Q: What does HSE06+D3 give for CH6N4O4 in P2_1/c (at 8 GPa)?
A: The theoretical bandgap energy is 3.14 eV.

Q: What does HSE06+D3(BJ) give for C30H16N9 in P-1 (at 1 GPa)?
A: The theoretical bandgap energy is 0.40 eV.

Task: estimate the PBEsol result for Fe5Pd6Ge in Immm (on the lattice of Fe5Ni6Ge).
Answer: theoretical bandgap energy 0.00 eV

Q: What does PBEsol give for Cu2As2O7 in C2/m (-0.8% uniaxial strain along [001])?
A: The theoretical bandgap energy is 0.00 eV.

Task: estimate the PBEsol result for Ni3Fe2Co in Amm2.
Answer: theoretical bandgap energy 0.00 eV

Q: What does LDA give for AgW3 in Fm-3m?
A: The theoretical bandgap energy is 0.00 eV.

Q: What does HSE06+D3(BJ) give for Mo2SSe3 in P3m1?
A: The theoretical bandgap energy is 1.22 eV.

Task: estimate the PBEsol result for ZrPtSi in Pnma.
Answer: theoretical bandgap energy 0.00 eV

Task: estimate the TPSSh result for K2GeI6 in I4/m.
Answer: theoretical bandgap energy 0.84 eV

Task: estimate the PBEsol result for RuSi in P4/nmm.
Answer: theoretical bandgap energy 0.00 eV
As measured, RuSi (P213) has a band gap of 0.26 eV (electrical transport).

Task: estimate the B1WC result for Au2CdGeS4 in I-42m (on the lattice of Ag2CdGeS4).
Answer: theoretical bandgap energy 0.36 eV

Q: What does HSE06 give for Sc2CoRh3Sn2 in Fmmm (-1.5% uniaxial strain along [100])?
A: The theoretical bandgap energy is 0.00 eV.

Q: What does HSE06 give for paramontroseite VO2 in Pnma (-1% uniaxial strain along [001]) (remark: doubtful)?
A: The theoretical bandgap energy is 0.86 eV.
Experiment gives unstrained VO2 (monoclinic, P21/c) an optical gap of 0.62 eV (semiconducting phase, just below the 340 K transition, optical measurements).

Q: What does HSE06+D3 give for α-CO (-1.2% uniaxial strain along [001]) (remark: doubtful: the cells may differ in a second way, such as a distortion that only some of them made, so their differences needn't come from the stated change)?
A: The theoretical bandgap energy is 7.86 eV.

Q: What does BEEF-vdW give for TiPtAg2 in P21/m?
A: The theoretical bandgap energy is 0.00 eV.

Task: estimate the WC result for Hf2Ir2Co2ZnIn in P-4m2.
Answer: theoretical bandgap energy 0.00 eV